* cubic perovskite cesium tin triiodide: mBJ+SOC computed direct band gap 0.339 eV
* PbBaF$_2$I$_2$ [R-3m]: RPBE computed direct band gap 2.621 eV
* GeBiInTe$_4$, two-dimensional crystal: HSEsol computed direct band gap 0.999 eV
* CaMgAsBr [Pmm2], on the lattice of CaMgAsI: DFT (PBEsol) computed direct band gap 1.102 eV
* Y$_2$Mg$_3$Sb$_4$ [P-43m]: HSE06@PBE computed direct band gap 2.071 eV
* indium monotelluride (InTe) [R3m], (0001) in-plane biaxial strain of -1.2%: PBE+D3 computed direct band gap 0.444 eV; vs experiment: unstrained InTe (tetragonal TlSe-type, I4/mcm): band gap = 0.4 eV (77 K, scanning tunnelling spectroscopy)
* BiSb$_3$Se$_6$, two-dimensional crystal: PW91 computed direct band gap 0.935 eV
* ZrHf$_3$Se$_8$ [P-4m2]: DFT (PBEsol) (remark: doubtful: the gap is so narrow that the bands may be crossed or inverted) computed direct band gap 0.102 eV
* AlInN$_2$ [P3m1], uniaxial [0001] strain of -1.5%: DFT (PBE) computed direct band gap 0.715 eV; vs experiment: Al0.5In0.5N (alloy, wurtzite, P63mc): optical gap = 2.56 eV (film, sputtered on sapphire, degenerate n-type 10^20-10^21 cm-3, Burstein-Moss shifted)
* SnSiC$_2$ [P6$_3$mc], (0001) in-plane biaxial strain of -2.4%: GW (G₀W₀@PBE) computed direct band gap 2.723 eV
* rhombohedral Al4C3 [R-3m], +1% uniaxial strain along [0001]: PBE+D3(BJ) computed direct band gap 1.968 eV
* Mg2Zn5O7 [R3m], +0.5% biaxial strain in the (10-10) plane: DFT-LDA computed direct band gap 0.887 eV
* Hf3ZrO8 [P-4m2]: r2SCAN meta-GGA computed direct band gap 4.947 eV
* SnGeO4 [Cmmm], +0.75% shear strain between [010] and [001]: GW (G₀W₀@PBE) computed direct band gap 2.092 eV
* TeBr2 [P42/mnm], at 1 GPa: PBEsol+D3(BJ) computed direct band gap 0.699 eV
* V$_3$Ga$_3$N$_8$ [Pm]: HSE06 hybrid DFT computed direct band gap 1.688 eV